DFT results

crystal & symmetry & case & theory & result & measured \\
\hline
Lu2Bi2AsCl & P3m1 & at 2 GPa & r2SCAN+D3(BJ) & density of states within about 0.4 eV of the Fermi energy 0.588 states/eV per atom & - \\
Ca2RuSnO6 & #123 & - & SevenNet-l3i5 (machine-learned potential) & formation enthalpy -1.83 eV per atom & - \\
ordered Hf$_{0.2}$Ti$_{0.8}$N & I4/m & biaxial ε$_∥$ = -4.5%, (100) plane & rSCAN & density of states within about 0.2 eV of the Fermi energy 0.389 states/eV per atom & - \\
BaCaGa$_2$Bi$_2$ & P2/m & [100] axis strained uniaxially by +2.4% & PBEsol & volume per atom 30.8 Å3/atom & - \\
Li2CdZnP2 & R3m & +2% biaxial strain in the (0001) plane, other dimensions held & PBEsol & calculated E$_g$ (direct) 0.839 eV & - \\
TiO2 & P6222 & +4.5% shear strain between [1-100] and [11-20] & PBEsol & calculated E$_g$ (direct) 3.456 eV & unstrained TiO2 (anatase, I41/amd): smallest direct gap 3.98 eV (experiment quoted from earlier work) \\
NbMoS$_3$Se & P3m1 & [1$\bar{1}$00] axis strained uniaxially by -0.5% & PBE+D3(BJ) & cell parameter a 3.247 Å; unit cell dimension c 12.08 Å; crystal density 5.462 g/cm^3; avg. NN distance r$_{NN}$ 2.449 Å; minimum distance from Se to its nearest neighbors 2.530 Å; maximum first-shell bond length around selenium 2.534 Å & - \\
Cd$_4$Bi$_6$ICl & C2 & - & r2SCAN & formation enthalpy -0.23 eV per atom & - \\